Calculations on trigonal Y₆GeTe₅ (space group P-3m1) with r2SCAN+D4 yield a magnetic moment per atom of 0.00 μB per atom.

With r²SCAN, we obtain for a (2 1 1) slab of cubic AlCo₈Fe₇ (space group Pm-3m) a surface energy per unit area of 2.93 J m-2.

With r2SCANh, we obtain for Mg15BeSnSi15As24P8 (space group P1) a computed energy gap of 1.99 eV.

Calculations on orthorhombic AgCa₂IO₆ (space group Pnnm) with HSE yield an E_f of -1.50 eV/atom.

With r²SCAN, we obtain for tetragonal Hg₃Os₄Zr₃Hf₃ (space group I4mm) a magnetic moment per atom of 0.00 μB per atom.

Calculations on monoclinic Ti₄Cu₂O₉ (space group C2/m) with r²SCAN yield a magnetic moment per atom of 0.00 μB per atom.

Calculations on orthorhombic NiY₂Si (space group Amm2) with r²SCAN yield a cell volume per atom of 21.4 Å³ per atom.

With HSE, we obtain for triclinic Al₇In₅S₁₈ (space group P1) a computed minimum direct band gap of 3.60 eV, a crystal density of 3.14 g/cm3 and a decomposition energy (negative if stable) of 4 meV atom⁻¹.

With r²SCAN, we obtain for orthorhombic BeGe₂O₅ (space group Pnnm) an E_f of -2.06 eV/atom.

Calculations on tetragonal AlZnMgNaTe₄ (space group I-4) with r²SCAN yield an E_f of -0.78 eV/atom.

Calculations on interstitial H in MgZn7Ge4O16 (space group P2) with the study of a defect in DD-RSH-CAM (with r2SCAN's lattice and size correction) yield a DD-RSH-CAM donor ionization energy of interstitial hydrogen (level below E_C) of 0.38 eV, a defect acceptor level above the VBM (DD-RSH-CAM) of 5.15 eV, a DD-RSH-CAM energy separation between the deepest defect level and the nearer of the VBM and CBM of 0.38 eV and a DD-RSH-CAM defect formation energy of the +1 hydrogen interstitial at the valence band edge (relative to gaseous H₂) of -2.64 eV.

With HSE, we obtain for MgZn2O3 (space group Cmc21) a computed energy gap of 3.43 eV. Measurements on MgZn2O3 (alloy, P63mc) find a band gap of 3.99 eV (film, optical transmission).

Calculations on orthorhombic Sn₂Ca₅As₆ (space group Pbam) with r²SCAN yield a crystal density of 4.38 g/cm3, a decomposition energy (negative if stable) of 10 meV atom⁻¹ and a cohesive energy of 3.65 eV/atom.

Calculations on monoclinic CuLiSi₂B₁₂ (space group Pc) with HSE yield a computed minimum direct band gap of 2.69 eV.

With r2SCAN+U, we obtain for monoclinic CoSi₂O₆ (space group C2) a largest local moment of 3.08 μ_B, a net magnetization of 0.00 T and an energy of the lowest non-ferromagnetic order relative to the ferromagnetic state of -14.3 meV per magnetic atom.

Calculations on monoclinic AlNi₄Mg₁₂Ca₂LiO₂₀ (space group Cm) with r2SCAN+U+rVV10, without spin-orbit coupling, averaged at 300 K, over all directions yield a ⟨m_h*⟩ of 1.99 m₀.